First-principles data

SOGGA run on 2H-tungsten diselenide, +2.25% shear strain between [1-100] and [11-20] finished: theoretical electronic band gap = 1.0 eV [measured: unstrained WSe2 (layer-type, P63/mmc): band gap 1.2 eV]
HSE run on YInSTe [R3m] finished: theoretical electronic band gap = 1.5 eV
HISS run on Sc4SnSe7 [P-3m1] finished: theoretical electronic band gap = 1.4 eV
HSE run on In4NP3 [R3m], +3% biaxial strain in the (0001) plane, other dimensions held finished: theoretical electronic band gap = 0.0 eV
HSE run on ilmenite-type LN, -2% biaxial strain in the (11-20) plane finished: theoretical electronic band gap = 5.5 eV [measured: unstrained LiNbO3 (R3c): optical gap 3.8 eV (single crystal, onset of fundamental absorption, approximate)]
evGW0@r2SCAN run on ZnCdTl2F6 [Fm-3m], on the lattice of Cs2CdZnF6 finished: theoretical electronic band gap = 7.0 eV
GLLB-SC run on ordered CdSe0.25Te0.75 [Pm] finished: theoretical electronic band gap = 1.1 eV
HSE run on AuCsO [Cmcm] finished: theoretical electronic band gap = 2.7 eV
HSE run on wurtzite InP [P63mc] finished: theoretical electronic band gap = 1.4 eV [measured: InP (P63mc): band gap 1.42 eV (nanostructure, 300 K, photoluminescence)]
HSE run on AgCaBaNaBr6 [R3] finished: theoretical electronic band gap = 4.5 eV
evGW0@r2SCAN run on SnRhNb [F-43m], +1.5% uniaxial strain along [111], other dimensions held finished: theoretical electronic band gap = 1.0 eV
mBJ run on Mg2Cd3S4Se [R3m] finished: theoretical electronic band gap = 2.4 eV
HSEsol run on mercuric sulfide [P42/mnm] finished: theoretical electronic band gap = 0.4 eV [measured: HgS (trigonal): band gap 2.0 eV (approximate value)]
HSE12s run on AlTi7N2 [Fm-3m] finished: theoretical electronic band gap = 0.0 eV
OFR2 run on LuCuSe2 [P3m1] finished: theoretical electronic band gap = 0.7 eV
HSE run on CdGaSbSe [R3m] finished: theoretical electronic band gap = 1.0 eV